DFT results

| compound | space group | case | measured | theory | result |
|---|---|---|---|---|---|
| orthorhombic ordered Hf0.5Ti0.5Ge | Amm2 | (010) facet, 7.6 Å thick | - | r2SCAN+rVV10 | work function 3.9 eV |
| WC-type tantalum nitride | - | (11-20) facet, 7.3 Å thick | - | r2SCAN meta-GGA | density of states within about 0.2 eV of the Fermi level 0.490 states/eV per atom |
| Sr2GaSbO6 | I4/m | - | - | r2SCAN+D3(BJ) | calculated smallest direct gap 2.248 eV |
| face-centered cubic gold | - | (001) facet, 10.2 Å thick | Au (Fm-3m): mean surface energy 1.35 J/m² (solid-vapor interface) | DFT (PBEsol) | surface energy 1.2 J/m² |
| triclinic ordered Sb2Se1.5Te1.5 | P-1 | Bi_{Se} (3-fold site), 1/9 substitution | - | DFT (PBE) | substitution energy 0.6 eV |
| orthorhombic Sr2Fe4P3Br3 | Amm2 | - | - | DFT (PBEsol) | calculated band gap 0.0 eV |
| rhombohedral GeBi2Te4 | R-3m | freestanding sheet, 1 layer thick | - | vdW-DF-cx | electron affinity 4.4 eV |
| pyrite palladium diselenide | - | (001) facet, 12.2 Å thick | bulk PdSe2 (layered pentagonal, Pbca): band gap 0.5 eV (optical transmission and reflection) | DFT-LDA | calculated band gap 0.0 eV |
| ZnCd2Se2Te | P3m1 | - | - | r2SCAN meta-GGA | lattice constant a 4.334 Å; lattice constant c 10.61 Å |
| rhombohedral ordered Cd0.5Hg0.5S | R3m | (11-20) facet, 6.2 Å thick | - | HSE06@PBE | calculated band gap 2.2 eV |
| hexagonal TiMoN2 | P-6m2 | - | - | DFT (PBEsol) | density of states within about 0.4 eV of the Fermi level 0.336 states/eV per atom |
| zinc-blende indium nitride | - | S_{N}, 6.25% S doping | - | DFT (PBE) | lattice constant a 5.111 Å; mean distance from the doped site to its 4 nearest neighbours 2.536 Å; change in volume per atom 3.579 % |